cubic perovskite potassium niobium oxide by vdW-DF3-opt2 -> calculated min. direct gap 2.21 eV
Mn<sub>3</sub>B<sub>4</sub> [No. 71] by MACE-MPA-0 (a learned potential that was trained on PBE), at its own relaxed structure and not DFT's -> heat of formation -0.45 eV per atom [measured: formation enthalpy -236.4 kJ/mol (orthorhombic, 298 K)]
Pb<sub>2</sub>MnO<sub>4</sub> [No. 114] by rVV10 -> Mn spin magnetic moment m<sub>s</sub> 2.31 μB
rock-salt RbCl [Fm-3m], on the r2SCAN+rVV10 structure by r2SCAN+rVV10 with independent particles and G0W0's gap, where absorption reaches 1 per μm -> calculated optical (excitonic) gap 8.33 eV [measured: band gap 8.5 eV]
uranium diarsenide (UAs<sub>2</sub>) [No. 129] by AM05 -> mean atomic volume 20.0 Å³ per atom [measured: volume 21.15 Å³/atom (diffraction)]
silver orthoperiodate (Ag<sub>5</sub>IO<sub>6</sub>) [No. 167], geometry optimized with r2SCAN by PBEsol-1/2 -> calculated energy band gap 0.97 eV [measured: band gap 1.4 eV (optical)]
MnP-type chromium arsenide by LAK -> mean atomic volume 17.5 Å³ per atom [measured: volume 15.57 Å³/atom (diffraction)]
magnesia (MgO) by optB86b-vdW -> polycrystalline shear modulus G 126 GPa, Young's modulus (isotropic average) 298 GPa, aggregate Poisson's ratio 0.181, C<sub>11</sub> 291 GPa, C<sub>12</sub> 88.1 GPa, C<sub>13</sub> 88.1 GPa [measured: shear modulus 130 GPa (rock salt, 293 K), Young's modulus 300 GPa (rock-salt), Poisson's ratio 0.18 (cubic), C11 297.08 GPa (single crystal, 298 K), C12 95.36 GPa (single crystal, 298 K)]
Ba<sub>5</sub>(BO<sub>3</sub>)<sub>3</sub>F [No. 62] by r2SCAN meta-GGA -> cell length a 7.632 Å, b lattice parameter 14.839 Å, c lattice constant 10.306 Å [measured: a = 7.608, b = 14.83, c = 10.287 Å (orthorhombic, Sr5(BO3)3F type, Pnma setting, X-ray diffraction, on the paper's own axes)]
α-bismuth(III) oxide by r2SCAN meta-GGA -> cell length a 5.877 Å, b lattice parameter 8.211 Å, c lattice constant 7.512 Å, crystallographic angle β 112.89 deg [measured: a = 5.849, b = 8.166, c = 7.51 Å (monoclinic alpha, P21/c setting, on the paper's own axes)]
heazlewoodite (trinickel disulfide) by AM05 -> Ni spin magnetic moment m<sub>s</sub> 0.00 μB
LuFeO<sub>3</sub> orthoferrite by PBE+U -> Fe spin magnetic moment m<sub>s</sub> 3.83 μB [measured: LuFeO3 (P63cm): ordered moment 2.84 μB (for Fe, 6 K, neutron diffraction)]
tetragonal gadolinium dicarbide by BEEF-vdW, with its ensemble's spread -> heat of formation -0.25 eV per atom [measured: formation enthalpy -25 kcal/mol (298 K)]
Na<sub>2</sub>Zn<sub>3</sub>(SeO<sub>3</sub>)<sub>4</sub> [No. 15], geometry optimized with r2SCAN by r2SCANh -> calculated energy band gap 4.89 eV
SrSn<sub>2</sub>Se<sub>4</sub> [No. 43], structure relaxed with r2SCAN+rVV10 by mTASK (remark: it relaxed far from the starting structure) -> calculated energy band gap 2.04 eV
PbAlO(BO<sub>3</sub>) [No. 62] by r2SCAN+rVV10, corrected for spin-orbit coupling -> heat of formation -2.54 eV per atom